r²SCAN run on pre-perovskite lead titanate (I4/m) finished: a-axis length = 12.47 Å, c = 3.790 Å, ρ = 6.832 g/cm^3, mean nearest-neighbour distance = 1.918 Å, min. Ti–1NN distance = 1.774 Å, first-shell Ti bond distance (max.) = 1.957 Å; vs measured: a = 12.385, c = 3.82 Å (293 K, synchrotron powder diffraction); PbTiO3 (P4mm): density 7.9 g/cm³ (single crystal)
TPSS run on Mg2H2SiO5 (Imm2) (remark: doubtful: it includes the strain energy of another functional's geometry) finished: formation energy = -2.3 eV atom⁻¹
GGA-PBEsol run on HfW3N4 (Cmmm) finished: density of electronic states g(E) within roughly 0.2 eV on either side of the Fermi level = 0.475 states/eV per atom
LDA run on tetragonal BaIn4Sn3 (P4/mmm) finished: volume = 29 Å³/atom
r²SCAN run on cubic K2TlFeF6 (Fm-3m) finished: largest local magnetic moment (spin contribution) = 4.270 μB
GGA-PBE run on tetragonal La2Co2AlAs (P4mm) finished: a-axis length = 4.214 Å, c = 7.114 Å, ρ = 6.540 g/cm^3, mean nearest-neighbour distance = 2.630 Å, min. As–1NN distance = 2.429 Å, first-shell As bond distance (max.) = 2.429 Å
GGA-PBE run on tetragonal FeNiN (P4/mmm), ε_biax = +1.5% in the (001) plane, all other strains zero finished: total magnetic moment per atom = 0.8 μ_B/atom
PET-OMat-S (machine-learned potential) run on rhombohedral Ba2LaSbO6 (R-3), ε_biax = +2% in the (0001) plane, all other strains zero (remark: without LO-TO splitting) finished: highest Γ-point phonon frequency = 637 cm^-1
HSE06@PBE run on zinc blende cadmium sulfide, +1.5% isotropic strain within the (111) plane finished: calculated minimum direct energy gap = 1.779 eV; vs measured: unstrained CdS (cubic, F-43m): band gap 2.5 eV (direct)
GGA-PBE run on GeSi3O8 (C2), -1.5% biaxial strain in the (001) plane finished: conduction-band effective mass = 0.61 m0
LDA run on cubic strontium magnesium tungstate finished: calculated Eg = 2.8 eV; vs measured: Sr2MgWO6 (I4/m): optical gap 3.6 eV (at room temperature, from the onset of optical absorption)
GGA-PBEsol run on tetragonal Sr2ScNbO6 (I4/m), +3% uniaxial deformation along [100], cell otherwise fixed finished: E_strained − E_unstrained = 8.440 meV/atom, uniaxial stress (+ tensile, − compressive) = 7.186 GPa
PBE+D3(BJ) run on rhombohedral Mg2SbBr (R3m) finished: ρ = 3.295 g/cm^3, mean nearest-neighbour distance = 2.722 Å, a-axis length = 4.691 Å, c = 19.86 Å, mean bond length between the Sb site and its 4 nearest neighbours = 2.704 Å
GGA-PBE run on orthorhombic Pb2MgSSe2 (Immm), +2% isotropic strain within the (010) plane finished: E_strained − E_unstrained = 8.514 meV/atom, half-trace of the in-plane stress tensor (compression negative) = 2.361 GPa
GGA-PBE run on monoclinic Ga3Al3As2Sb4 (Cm), -1.6% isotropic strain within the (100) plane (remark: doubtful: the gap is so narrow that the bands may be inverted) finished: conduction-band effective mass = 0.12 m0
GGA-PBE run on trigonal Ga2AsBi (P3m1), +2% [1-100] uniaxial strain finished: calculated Eg = 0.0 eV